DFT results

DFT (PBEsol) run on theta-aluminium oxide, at a pressure of 7.5 GPa finished: length of lattice vector a = 11.64 Å, b-axis lattice constant = 2.898 Å, c-axis lattice parameter = 5.613 Å, density ρ = 3.689 g/cm³, mean nearest-neighbor separation = 1.781 Å, minimum first-shell distance around O = 1.755 Å; vs experimental value: Al2O3 (C2/m): a = 11.86, c = 5.63 Å (powder, X-ray diffraction, on the paper's own axes); Al2O3 (θ, monoclinic, C2/m) at ambient pressure: density = 3.56 g/cm³
SCAN run on W2Ti2Si3Ge (#25), -1% (010) biaxial strain finished: electronic DOS in a window of about ±0.2 eV centered on the Fermi energy = 0.336 states/eV per atom
r2SCAN meta-GGA run on WMo7N8 (#8), +3% (010) biaxial strain (remark: doubtful) finished: E(ε) − E(0) = 41.04 meV atom⁻¹
EAM (force field) run on Ti3Mo5 (C2/m) finished: cell volume per atom = 16.3 A^3/atom
PET-OMat-S (machine-learned potential) run on Pd3Ni3In2Sb2 (#25) (remark: without LO-TO splitting) finished: highest-frequency Γ mode without LO–TO splitting = 274 1/cm
r2SCAN meta-GGA run on Sr3Hf2ZrO9 (#123), +3% (001) biaxial strain finished: length of lattice vector a = 4.244 Å, c-axis lattice parameter = 12.21 Å, density ρ = 6.454 g/cm³, mean nearest-neighbor separation = 2.248 Å, minimum first-shell distance around Hf = 2.025 Å, longest Hf bond length in the first coordination shell = 2.122 Å
HSE06@PBE run on InGa2P3 (#44), at a pressure of 2 GPa finished: theoretical band gap E_g = 2.13 eV
DFT (PBE) run on CuInAl (#38), +1.5% axial strain along [100] at fixed cross-section finished: mean nearest-neighbor separation = 2.677 Å, minimum first-shell distance around Cu = 2.569 Å, longest Cu bond length in the first coordination shell = 2.846 Å
PBE+D3(BJ) run on CdSnO2 (#99) finished: ΔE_f = -1.01 eV atom⁻¹
MACE-MPA-0 (machine-learned potential) run on In2CN (#166) finished: cell volume per atom = 13.5 A^3/atom
PBE+U run on La3GdO4Br4 (#99) finished: max. atomic spin moment m_s = 6.840 μB
vdW-DF-cx run on In2O2Te (#139) (remark: doubtful: it includes the strain energy of another functional's geometry) finished: ΔE_f = -0.99 eV atom⁻¹
HSE06@PBE run on Mo4Se5S3 (#8), +1% [010] uniaxial strain finished: theoretical band gap E_g = 1.31 eV
DFT (PBEsol) run on ZrCrN2 (#187), at the lattice parameters of ZrMoN2 (remark: doubtful) finished: mean nearest-neighbor separation = 2.170 Å, avg. NN distance at the Cr site (6 neighbors) = 2.101 Å
DFT (PBE) run on TiNbGe4 (#22), at a pressure of 20 GPa finished: cell volume per atom = 14.6 A^3/atom
vdW-DF-cx run on CdHgPBr (#25), at a pressure of 2 GPa finished: cell volume per atom = 27.9 A^3/atom
MACE-MPA-0 (machine-learned potential) run on TiCrCo4 (#216), -0.75% (001) biaxial strain finished: cell volume per atom = 12.2 A^3/atom
r2SCAN meta-GGA run on Bi3Ta2N3O4 (I-4m2) finished: cell volume per atom = 13.7 A^3/atom
r2SCAN meta-GGA run on H2FeO2, freestanding sheet, biaxially strained in plane by +1% finished: lowest ω_opt(Γ) (< 0 if imaginary) = 250.0 1/cm
DFT (PBE) run on MoIrSi (#216) finished: electronic DOS in a window of about ±0.2 eV centered on the Fermi energy = 0.769 states/eV per atom, polycrystalline shear modulus in the Voigt-Reuss-Hill approximation = 66.11 GPa, modulus of elasticity (Hill average) = 180.2 GPa, elastic constant C11 = 284.0 GPa, elastic constant C12 = 186.8 GPa, elastic constant C44 = 81.21 GPa
PET-OMat-S (machine-learned potential) run on B1 barium sulphide finished: cell volume per atom = 33.7 A^3/atom; vs experimental value: volume = 32.58 Å³/atom (diffraction)
GW (G0W0 from LDA) run on SrMgS2 (P4/mmm) finished: theoretical band gap E_g = 2.86 eV
DFT (PBEsol) run on InGaPSb (#25), at the lattice parameters of InGaAsSb finished: polycrystalline shear modulus in the Voigt-Reuss-Hill approximation = 28.96 GPa, modulus of elasticity (Hill average) = 71.16 GPa
PBEsol+SOC run on muriate of potash (KCl) finished: bulk modulus B_0 = 19 GPa; vs experimental value: bulk modulus = 17.4 GPa (ultrasonic)
SCAN run on Y2Sc3AlN6 (#8) finished: reciprocal of the direction-averaged inverse hole effective mass = 0.531 m_0
PET-OMat-S (machine-learned potential) run on HfZr5O6 (#174) finished: bulk modulus B_0 = 154 GPa
DFT (PBE) run on CoGe2TeO6 (#225) finished: net spin moment = 0.30 μB/atom
DFT (PBEsol) run on KLaHfSnO6 (#99), under biaxial strain of +3.6% in the (001) plane, other dimensions fixed finished: E(ε) − E(0) = 37.04 meV atom⁻¹, average of the two in-plane principal stresses (tension taken as positive) = 11.52 GPa
DFT-LDA run on MoWO6 (#123), +0.5% (001) biaxial strain finished: lowest ω_opt(Γ) (< 0 if imaginary) = -659.7 1/cm
PBE+rVV10L run on MnNi2Zn (#47), shear strain of +1.5% between the [010] and [100] directions finished: electronic DOS in a window of about ±0.2 eV centered on the Fermi energy = 0.439 states/eV per atom, average band velocity magnitude at E_F = 4.503 10⁵ m/s, near-E_F spin polarization = 3.40 %, max. atomic spin moment m_s = 3.375 μB, E(ε) − E(0) = 1.001 meV atom⁻¹, τ = 1.790 GPa
GW (G0W0 from PBE) run on ScGaAlN3 (#156), at the lattice parameters of ScInAlN3 finished: theoretical minimum direct energy gap = 2.851 eV
DFT (PBEsol) run on AZTS (Ag2ZnSnS4) (#121), under biaxial strain of +1.5% in the (110) plane, other dimensions fixed finished: mean nearest-neighbor separation = 2.415 Å, minimum first-shell distance around Zn = 2.361 Å, longest Zn bond length in the first coordination shell = 2.373 Å